1. GeSi2O6 (C2), +2% uniaxial strain along [001], other dimensions held: HSE06@PBE computed smallest direct gap 6.807 eV
2. MgLa₂S₄ (Fd3̄m, no. 227), at p = 4.5 GPa: DFT-PBEsol computed smallest direct gap 1.532 eV
3. Li₂TaNbO₆ (R3̄, no. 148): HSE06@PBE computed smallest direct gap 5.013 eV
4. Cs₂LiVO₄ (Cmc2₁, no. 36), -2% equibiaxial strain in (001): DFT-r2SCAN computed smallest direct gap 4.518 eV
5. Li₂TaSbO₆ (R3, no. 146): HSE06@PBE computed smallest direct gap 5.508 eV
6. 4H-SiC, at p = 6 GPa: DFT-HSE06 computed smallest direct gap 4.442 eV [expt.: SiC (3C, F-43m) at ambient pressure: smallest direct gap 6.0 eV (298 K)]
7. HfSnS4, sheet: DFT-HSE06 computed smallest direct gap 1.963 eV
8. ordered In₀.₂₅Ga₀.₇₅P (Cm, no. 8), +1.2% equibiaxial strain in (100): HSE06@PBE computed smallest direct gap 1.839 eV
9. BaB2ZrO6 (R-3), +2% biaxial strain in the (0001) plane, other dimensions held: HSEsol computed smallest direct gap 5.735 eV
10. coesite (SiO2) (C2/c), -3% biaxial strain in the (001) plane: HSE06@PBE computed smallest direct gap 8.092 eV [expt.: unstrained SiO2 (P42/mnm): optical gap 8.75 eV (single crystal, 290 K, optical absorption threshold)]
11. MgSb₂O₆ (P4₂/mnm, no. 136): GLLB-SC computed smallest direct gap 3.067 eV [expt.: band gap 4.05 eV (powder, UV-vis diffuse reflectance)]
12. GeSi4C5 (P3m1), on the lattice of HfSi4C5: HSE06@PBE computed smallest direct gap 3.993 eV
13. Bi₂BrICl₄, two-dimensional structure, isotropic in-plane strain of +1%: RPBE computed smallest direct gap 3.092 eV
14. MgGaSe₂I (P2/m, no. 10): GW (G₀W₀@PBE) computed smallest direct gap 1.520 eV
15. ordered In₀.₇₅Al₀.₂₅N (P3m1, no. 156), in the Ga₃AlN₄ lattice: DFT-HSE06 computed smallest direct gap 1.940 eV
16. Al₃P₂As (Pmm2, no. 25): HSE06@PBE computed smallest direct gap 2.145 eV
17. Pb3HfZr2O9 (P3m1), -1.5% biaxial strain in the (0001) plane: HSE06@PBE computed smallest direct gap 4.086 eV
18. gamma-P₃N₅: rSCAN computed smallest direct gap 3.938 eV
19. GeS, sheet: DFT-HSE06 computed smallest direct gap 1.915 eV
20. SiCO₄ (Cc, no. 9): PBE0@PBE computed smallest direct gap 9.717 eV
21. TaSbO₅ (Amm2, no. 38): GW (G₀W₀@PBE) computed smallest direct gap 3.549 eV
22. Zr2S3Te (P3m1), +3% biaxial strain in the (0001) plane, other dimensions held: DFT-r2SCAN (remark: doubtful: the gap is so narrow that the bands may be crossed or inverted) computed smallest direct gap 0.478 eV
23. Sr₂NCl (R3̄m, no. 166), +1% equibiaxial strain in (0001): HSE06@PBE computed smallest direct gap 3.026 eV
24. ordered MoS₀.₂₅Se₁.₇₅ (P3m1, no. 156): optB88-vdW computed smallest direct gap 0.796 eV
25. PdSe₂O₅ (C2/c, no. 15), -2% equibiaxial strain in (010): HSE06@PBE computed smallest direct gap 2.430 eV
26. CdBi₂Sb₂Te₇ (P3m1, no. 156): HSE06@PBE computed smallest direct gap 0.444 eV
27. Ge3Si (C2/m), -1.6% biaxial strain in the (100) plane: DFT-PBEsol computed smallest direct gap 0.391 eV
28. CdSbS₂Br (C2/m, no. 12), -1.5% strain applied along the [100] axis: DFT (LDA) computed smallest direct gap 1.347 eV
29. MgZnO2 (Pmn21): WC computed smallest direct gap 1.743 eV [expt.: MgZnO2 (alloy, P63mc): band gap 4.5 eV (film)]
30. rhombohedral BaTiO₃, +3% [0001]/[112̄0] shear strain: GW (G₀W₀@LDA) computed smallest direct gap 4.705 eV [expt.: unstrained BaTiO3 (tetragonal, P4mm): smallest direct gap 3.05 eV (single crystal, 298 K, from k^2 extrapolation, optical absorption edge)]
31. SrAl₂ZrO₆ (R32, no. 155): PBE0@PBE computed smallest direct gap 6.151 eV
32. Mg₃ZnCd₂S₃Se₃ (Cm, no. 8): HSE06@PBE computed smallest direct gap 2.653 eV